DFT results

With GFN1-xTB (tight binding), we obtain for Si5C3Ge2 (R3m, No. 160) (+3% biaxial strain in the (0001) plane) a V/N of 16.0 Å³/atom.

With PBE, we obtain for Sn2SeTe (R-3m) (on the lattice of Pb2SeTe) an elastic stiffness coefficient c44 of 31.80 GPa, a ν_H of 0.196, a speed of sound (longitudinal, polycrystalline) of 3.347 km s⁻¹, a shear sound speed (polycrystalline) of 2.057 km s⁻¹ and an elastic Debye temperature θ_D of 211.9 K.

With PET-OMAD-S+D3(BJ) (machine-learned potential), we obtain for Li5F3Cl2 (R-3m, No. 166) (at 3 GPa) a V/N of 10.3 Å³/atom.

Calculations on MgCl2 (Fm-3m) with PBE+D3(BJ) (remark: without LO-TO splitting) yield a maximum zone-center phonon frequency (no LO-TO splitting) of 219 cm-1.

Calculations on 2H-WSe2 (+3% biaxial strain in the (0001) plane, other dimensions held) with PBE+D3(BJ) yield a strain energy of 24.57 meV atom⁻¹ and an average in-plane normal stress (+ tensile, − compressive) of 6.299 GPa.

With EAM (force field), we obtain for CoPt2Cu (R3m, No. 160) (remark: without LO-TO splitting) a maximum zone-center phonon frequency (no LO-TO splitting) of 266 cm-1.

Calculations on In3Sb (Pmm2) (-3.6% biaxial strain in the (100) plane) with PET-OMAD-S (machine-learned potential) (remark: doubtful: it relaxed to a cell whose proportions differ from the given one's by over 8%) yield a V/N of 25.7 Å³/atom.

Experiment gives Ta (P-421m) a volume of 18.44 Å³/atom (295 K, diffraction). Calculations on hcp Ta (P63/mmc, No. 194) with PET-MAD-S 1.6 (machine-learned potential) yield a V/N of 18.5 Å³/atom.